First-principles data

Calculations on dibarium titanate (P21/c) with r2SCAN, harmonic yield a r2SCAN wavenumber of the lowest Γ-point optical phonon (negative when imaginary) of 48 1/cm, a highest optical phonon frequency at the Gamma point calculated with r2SCAN without LO/TO splitting of 772 1/cm, a r2SCAN frequency of the softest cell-doubling mode (imaginary shown as negative) of 30 1/cm, a r2SCAN most negative phonon frequency (0 if no imaginary modes) of 0 1/cm, a maximum phonon frequency (r2SCAN) of 823 1/cm and a mean phonon wavenumber at the r²SCAN level of 286 1/cm.
Calculations on Sc3Ni2 (I4/mmm) with r2SCAN, harmonic yield a r2SCAN wavenumber of the lowest Γ-point optical phonon (negative when imaginary) of 99 1/cm, a highest optical phonon frequency at the Gamma point calculated with r2SCAN without LO/TO splitting of 255 1/cm, a r2SCAN frequency of the softest cell-doubling mode (imaginary shown as negative) of 49 1/cm, a r2SCAN most negative phonon frequency (0 if no imaginary modes) of 0 1/cm, a maximum phonon frequency (r2SCAN) of 271 1/cm and a mean phonon wavenumber at the r²SCAN level of 152 1/cm.
With r2SCAN, harmonic, we obtain for Ti3PtC2 (P63/mmc) (element: Pt, at: M) a r2SCAN wavenumber of the lowest Γ-point optical phonon (negative when imaginary) of 48 1/cm, a highest optical phonon frequency at the Gamma point calculated with r2SCAN without LO/TO splitting of 667 1/cm, a r2SCAN frequency of the softest cell-doubling mode (imaginary shown as negative) of 28 1/cm, a r2SCAN most negative phonon frequency (0 if no imaginary modes) of 0 1/cm, a maximum phonon frequency (r2SCAN) of 710 1/cm and a mean phonon wavenumber at the r²SCAN level of 357 1/cm.
With r2SCAN, harmonic, we obtain for CaAg10Al2 (Immm) a r2SCAN wavenumber of the lowest Γ-point optical phonon (negative when imaginary) of 21 1/cm, a highest optical phonon frequency at the Gamma point calculated with r2SCAN without LO/TO splitting of 297 1/cm, a r2SCAN frequency of the softest cell-doubling mode (imaginary shown as negative) of -11 1/cm, a r2SCAN most negative phonon frequency (0 if no imaginary modes) of -11 1/cm and a maximum phonon frequency (r2SCAN) of 297 1/cm.
Calculations on Mg2HgZnSe4 (I-42m) with r2SCAN, harmonic yield a r2SCAN wavenumber of the lowest Γ-point optical phonon (negative when imaginary) of 41 1/cm, a highest optical phonon frequency at the Gamma point calculated with r2SCAN without LO/TO splitting of 287 1/cm, a r2SCAN frequency of the softest cell-doubling mode (imaginary shown as negative) of 31 1/cm, a r2SCAN most negative phonon frequency (0 if no imaginary modes) of 0 1/cm, a maximum phonon frequency (r2SCAN) of 325 1/cm and a mean phonon wavenumber at the r²SCAN level of 159 1/cm.
With r2SCAN, harmonic, we obtain for CaPtO3 (Cmcm) (element: Ca) a r2SCAN wavenumber of the lowest Γ-point optical phonon (negative when imaginary) of 107 1/cm, a highest optical phonon frequency at the Gamma point calculated with r2SCAN without LO/TO splitting of 671 1/cm, a r2SCAN frequency of the softest cell-doubling mode (imaginary shown as negative) of 58 1/cm, a r2SCAN most negative phonon frequency (0 if no imaginary modes) of 0 1/cm, a maximum phonon frequency (r2SCAN) of 694 1/cm and a mean phonon wavenumber at the r²SCAN level of 371 1/cm.
Calculations on orthorhombic calcium titanium trioxide (Pnma) with r2SCAN, harmonic yield a r2SCAN wavenumber of the lowest Γ-point optical phonon (negative when imaginary) of -33 1/cm, a highest optical phonon frequency at the Gamma point calculated with r2SCAN without LO/TO splitting of 813 1/cm, a r2SCAN frequency of the softest cell-doubling mode (imaginary shown as negative) of 50 1/cm, a r2SCAN most negative phonon frequency (0 if no imaginary modes) of -33 1/cm and a maximum phonon frequency (r2SCAN) of 813 1/cm.
With r2SCAN, harmonic, we obtain for V5P2N (Pbam) (element: V) a r2SCAN wavenumber of the lowest Γ-point optical phonon (negative when imaginary) of 102 1/cm, a highest optical phonon frequency at the Gamma point calculated with r2SCAN without LO/TO splitting of 647 1/cm, a r2SCAN frequency of the softest cell-doubling mode (imaginary shown as negative) of 68 1/cm, a r2SCAN most negative phonon frequency (0 if no imaginary modes) of 0 1/cm, a maximum phonon frequency (r2SCAN) of 647 1/cm and a mean phonon wavenumber at the r²SCAN level of 316 1/cm.
Calculations on Y2ZrN3 (I4/mmm) with r2SCAN, harmonic yield a r2SCAN wavenumber of the lowest Γ-point optical phonon (negative when imaginary) of 167 1/cm, a highest optical phonon frequency at the Gamma point calculated with r2SCAN without LO/TO splitting of 550 1/cm, a r2SCAN frequency of the softest cell-doubling mode (imaginary shown as negative) of 96 1/cm, a r2SCAN most negative phonon frequency (0 if no imaginary modes) of 0 1/cm, a maximum phonon frequency (r2SCAN) of 585 1/cm and a mean phonon wavenumber at the r²SCAN level of 311 1/cm.
Calculations on B11 TiAg (P4/nmm) with r2SCAN, harmonic yield a r2SCAN wavenumber of the lowest Γ-point optical phonon (negative when imaginary) of 92 1/cm, a highest optical phonon frequency at the Gamma point calculated with r2SCAN without LO/TO splitting of 302 1/cm, a r2SCAN frequency of the softest cell-doubling mode (imaginary shown as negative) of 55 1/cm, a r2SCAN most negative phonon frequency (0 if no imaginary modes) of 0 1/cm, a maximum phonon frequency (r2SCAN) of 304 1/cm and a mean phonon wavenumber at the r²SCAN level of 166 1/cm.
Calculations on HfNi2B2 (I4/mmm) with r2SCAN, harmonic yield a r2SCAN wavenumber of the lowest Γ-point optical phonon (negative when imaginary) of 161 1/cm, a highest optical phonon frequency at the Gamma point calculated with r2SCAN without LO/TO splitting of 701 1/cm, a r2SCAN frequency of the softest cell-doubling mode (imaginary shown as negative) of 108 1/cm, a r2SCAN most negative phonon frequency (0 if no imaginary modes) of 0 1/cm, a maximum phonon frequency (r2SCAN) of 701 1/cm and a mean phonon wavenumber at the r²SCAN level of 330 1/cm.
Calculations on In2SbAs (I-42d) with r2SCAN+rVV10, harmonic yield a r2SCAN wavenumber of the lowest Γ-point optical phonon (negative when imaginary) of 44 1/cm, a highest optical phonon frequency at the Gamma point calculated with r2SCAN without LO/TO splitting of 217 1/cm, a r2SCAN frequency of the softest cell-doubling mode (imaginary shown as negative) of 36 1/cm, a r2SCAN most negative phonon frequency (0 if no imaginary modes) of 0 1/cm, a maximum phonon frequency (r2SCAN) of 218 1/cm and a mean phonon wavenumber at the r²SCAN level of 132 1/cm.
With r2SCAN, harmonic, we obtain for hexagonal diyttrium dioxide sulfide a r2SCAN wavenumber of the lowest Γ-point optical phonon (negative when imaginary) of 141 1/cm, a highest optical phonon frequency at the Gamma point calculated with r2SCAN without LO/TO splitting of 470 1/cm, a r2SCAN frequency of the softest cell-doubling mode (imaginary shown as negative) of 81 1/cm, a r2SCAN most negative phonon frequency (0 if no imaginary modes) of 0 1/cm, a maximum phonon frequency (r2SCAN) of 571 1/cm and a mean phonon wavenumber at the r²SCAN level of 288 1/cm.
Calculations on ZrMo2O8 (C2/m) with r2SCAN+rVV10, harmonic yield a r2SCAN wavenumber of the lowest Γ-point optical phonon (negative when imaginary) of 81 1/cm, a highest optical phonon frequency at the Gamma point calculated with r2SCAN without LO/TO splitting of 992 1/cm, a r2SCAN frequency of the softest cell-doubling mode (imaginary shown as negative) of 45 1/cm, a r2SCAN most negative phonon frequency (0 if no imaginary modes) of 0 1/cm, a maximum phonon frequency (r2SCAN) of 1007 1/cm and a mean phonon wavenumber at the r²SCAN level of 385 1/cm.
With r2SCAN, harmonic, we obtain for Ho(SH)S (P21/m) a r2SCAN wavenumber of the lowest Γ-point optical phonon (negative when imaginary) of 72 1/cm, a highest optical phonon frequency at the Gamma point calculated with r2SCAN without LO/TO splitting of 2672 1/cm, a r2SCAN frequency of the softest cell-doubling mode (imaginary shown as negative) of 11 1/cm, a r2SCAN most negative phonon frequency (0 if no imaginary modes) of 0 1/cm, a maximum phonon frequency (r2SCAN) of 2674 1/cm and a mean phonon wavenumber at the r²SCAN level of 439 1/cm.
With r2SCAN, harmonic, we obtain for Li4Ti5O12 (C2/c) a r2SCAN wavenumber of the lowest Γ-point optical phonon (negative when imaginary) of -14 1/cm, a highest optical phonon frequency at the Gamma point calculated with r2SCAN without LO/TO splitting of 781 1/cm, a r2SCAN frequency of the softest cell-doubling mode (imaginary shown as negative) of -19 1/cm, a r2SCAN most negative phonon frequency (0 if no imaginary modes) of -19 1/cm and a maximum phonon frequency (r2SCAN) of 798 1/cm. In the lab, Li4Ti5O12 (alloy, Fd-3m) shows a highest zone-centre phonon of 759 cm⁻¹ (Raman).
With r2SCAN, harmonic, we obtain for cubic spinel AgIn5S8 (F-43m) (element: Ag, at: L) a r2SCAN wavenumber of the lowest Γ-point optical phonon (negative when imaginary) of 47 1/cm, a highest optical phonon frequency at the Gamma point calculated with r2SCAN without LO/TO splitting of 366 1/cm, a r2SCAN frequency of the softest cell-doubling mode (imaginary shown as negative) of 34 1/cm, a r2SCAN most negative phonon frequency (0 if no imaginary modes) of 0 1/cm, a maximum phonon frequency (r2SCAN) of 366 1/cm and a mean phonon wavenumber at the r²SCAN level of 186 1/cm.
With r2SCAN, harmonic, we obtain for K3AlO3 (C2/m) a r2SCAN wavenumber of the lowest Γ-point optical phonon (negative when imaginary) of 67 1/cm, a highest optical phonon frequency at the Gamma point calculated with r2SCAN without LO/TO splitting of 760 1/cm, a r2SCAN frequency of the softest cell-doubling mode (imaginary shown as negative) of -14 1/cm and a maximum phonon frequency (r2SCAN) of 810 1/cm.
Calculations on Hf2Ni2Rh4B (I4/mmm) with r2SCAN, harmonic yield a r2SCAN wavenumber of the lowest Γ-point optical phonon (negative when imaginary) of 77 1/cm, a highest optical phonon frequency at the Gamma point calculated with r2SCAN without LO/TO splitting of 634 1/cm, a r2SCAN frequency of the softest cell-doubling mode (imaginary shown as negative) of 77 1/cm, a r2SCAN most negative phonon frequency (0 if no imaginary modes) of 0 1/cm, a maximum phonon frequency (r2SCAN) of 641 1/cm and a mean phonon wavenumber at the r²SCAN level of 212 1/cm.
Calculations on Na2Sn4O9 (P-3c1) (element: Na) with r2SCAN+rVV10, harmonic yield a r2SCAN wavenumber of the lowest Γ-point optical phonon (negative when imaginary) of 71 1/cm, a highest optical phonon frequency at the Gamma point calculated with r2SCAN without LO/TO splitting of 746 1/cm, a r2SCAN frequency of the softest cell-doubling mode (imaginary shown as negative) of 37 1/cm, a r2SCAN most negative phonon frequency (0 if no imaginary modes) of 0 1/cm, a maximum phonon frequency (r2SCAN) of 746 1/cm and a mean phonon wavenumber at the r²SCAN level of 360 1/cm.
Calculations on SrSn3S4 (R-3m) with r2SCAN+rVV10, harmonic yield a r2SCAN wavenumber of the lowest Γ-point optical phonon (negative when imaginary) of -37 1/cm, a highest optical phonon frequency at the Gamma point calculated with r2SCAN without LO/TO splitting of 255 1/cm, a r2SCAN frequency of the softest cell-doubling mode (imaginary shown as negative) of -84 1/cm, a r2SCAN most negative phonon frequency (0 if no imaginary modes) of -84 1/cm and a maximum phonon frequency (r2SCAN) of 274 1/cm.
Calculations on Ti8C2N3 (R-3m) (element: Ti) with r2SCAN, harmonic yield a r2SCAN wavenumber of the lowest Γ-point optical phonon (negative when imaginary) of 218 1/cm, a highest optical phonon frequency at the Gamma point calculated with r2SCAN without LO/TO splitting of 710 1/cm, a r2SCAN frequency of the softest cell-doubling mode (imaginary shown as negative) of 87 1/cm, a r2SCAN most negative phonon frequency (0 if no imaginary modes) of 0 1/cm, a maximum phonon frequency (r2SCAN) of 710 1/cm and a mean phonon wavenumber at the r²SCAN level of 387 1/cm.
With r2SCAN, harmonic, we obtain for pseudobrookite-type Ga2TiO5 a r2SCAN wavenumber of the lowest Γ-point optical phonon (negative when imaginary) of 85 1/cm, a highest optical phonon frequency at the Gamma point calculated with r2SCAN without LO/TO splitting of 841 1/cm, a r2SCAN frequency of the softest cell-doubling mode (imaginary shown as negative) of -24 1/cm, a r2SCAN most negative phonon frequency (0 if no imaginary modes) of -39 1/cm and a maximum phonon frequency (r2SCAN) of 871 1/cm.
With r2SCAN, harmonic, we obtain for HgCdSeS (R3m) a r2SCAN wavenumber of the lowest Γ-point optical phonon (negative when imaginary) of 27 1/cm, a highest optical phonon frequency at the Gamma point calculated with r2SCAN without LO/TO splitting of 247 1/cm, a r2SCAN frequency of the softest cell-doubling mode (imaginary shown as negative) of 15 1/cm, a r2SCAN most negative phonon frequency (0 if no imaginary modes) of 0 1/cm, a maximum phonon frequency (r2SCAN) of 273 1/cm and a mean phonon wavenumber at the r²SCAN level of 132 1/cm.
With r2SCAN, harmonic, we obtain for LaRh3Sb2 (Pnma) (element: Sb) a r2SCAN wavenumber of the lowest Γ-point optical phonon (negative when imaginary) of 28 1/cm, a highest optical phonon frequency at the Gamma point calculated with r2SCAN without LO/TO splitting of 236 1/cm, a r2SCAN frequency of the softest cell-doubling mode (imaginary shown as negative) of 16 1/cm, a r2SCAN most negative phonon frequency (0 if no imaginary modes) of 0 1/cm, a maximum phonon frequency (r2SCAN) of 236 1/cm and a mean phonon wavenumber at the r²SCAN level of 125 1/cm.
With r2SCAN, harmonic, we obtain for Mg3WO6 (P21/c) a r2SCAN wavenumber of the lowest Γ-point optical phonon (negative when imaginary) of -64 1/cm, a highest optical phonon frequency at the Gamma point calculated with r2SCAN without LO/TO splitting of 834 1/cm, a r2SCAN frequency of the softest cell-doubling mode (imaginary shown as negative) of 33 1/cm, a r2SCAN most negative phonon frequency (0 if no imaginary modes) of -64 1/cm and a maximum phonon frequency (r2SCAN) of 851 1/cm.
With r2SCAN, harmonic, we obtain for ScPtAl (P-62m) a r2SCAN wavenumber of the lowest Γ-point optical phonon (negative when imaginary) of 88 1/cm, a highest optical phonon frequency at the Gamma point calculated with r2SCAN without LO/TO splitting of 317 1/cm, a r2SCAN frequency of the softest cell-doubling mode (imaginary shown as negative) of 43 1/cm, a r2SCAN most negative phonon frequency (0 if no imaginary modes) of 0 1/cm, a maximum phonon frequency (r2SCAN) of 317 1/cm and a mean phonon wavenumber at the r²SCAN level of 180 1/cm.
With r2SCAN, harmonic, we obtain for Li3VS4 (P-43m) a r2SCAN wavenumber of the lowest Γ-point optical phonon (negative when imaginary) of 86 1/cm, a highest optical phonon frequency at the Gamma point calculated with r2SCAN without LO/TO splitting of 528 1/cm, a r2SCAN frequency of the softest cell-doubling mode (imaginary shown as negative) of 28 1/cm, a r2SCAN most negative phonon frequency (0 if no imaginary modes) of 0 1/cm, a maximum phonon frequency (r2SCAN) of 534 1/cm and a mean phonon wavenumber at the r²SCAN level of 269 1/cm.
Calculations on Ca2BiVO6 (Cmc21) with r2SCAN, harmonic yield a r2SCAN wavenumber of the lowest Γ-point optical phonon (negative when imaginary) of 71 1/cm, a highest optical phonon frequency at the Gamma point calculated with r2SCAN without LO/TO splitting of 859 1/cm, a r2SCAN frequency of the softest cell-doubling mode (imaginary shown as negative) of 30 1/cm, a r2SCAN most negative phonon frequency (0 if no imaginary modes) of 0 1/cm, a maximum phonon frequency (r2SCAN) of 876 1/cm and a mean phonon wavenumber at the r²SCAN level of 339 1/cm.
With r2SCAN, harmonic, we obtain for La3YO6 (R-3) a r2SCAN wavenumber of the lowest Γ-point optical phonon (negative when imaginary) of 75 1/cm, a highest optical phonon frequency at the Gamma point calculated with r2SCAN without LO/TO splitting of 557 1/cm, a r2SCAN frequency of the softest cell-doubling mode (imaginary shown as negative) of 54 1/cm, a r2SCAN most negative phonon frequency (0 if no imaginary modes) of 0 1/cm, a maximum phonon frequency (r2SCAN) of 586 1/cm and a mean phonon wavenumber at the r²SCAN level of 269 1/cm.
With r2SCAN, harmonic, we obtain for dithallium tritelluride (C2/c) a r2SCAN wavenumber of the lowest Γ-point optical phonon (negative when imaginary) of 20 1/cm, a highest optical phonon frequency at the Gamma point calculated with r2SCAN without LO/TO splitting of 151 1/cm, a r2SCAN frequency of the softest cell-doubling mode (imaginary shown as negative) of 11 1/cm, a r2SCAN most negative phonon frequency (0 if no imaginary modes) of 0 1/cm, a maximum phonon frequency (r2SCAN) of 155 1/cm and a mean phonon wavenumber at the r²SCAN level of 60 1/cm.
With r2SCAN+rVV10, harmonic, we obtain for InSn2Te3 (P-3m1) a r2SCAN wavenumber of the lowest Γ-point optical phonon (negative when imaginary) of 60 1/cm, a highest optical phonon frequency at the Gamma point calculated with r2SCAN without LO/TO splitting of 131 1/cm, a r2SCAN frequency of the softest cell-doubling mode (imaginary shown as negative) of 22 1/cm, a r2SCAN most negative phonon frequency (0 if no imaginary modes) of 0 1/cm, a maximum phonon frequency (r2SCAN) of 132 1/cm and a mean phonon wavenumber at the r²SCAN level of 80 1/cm.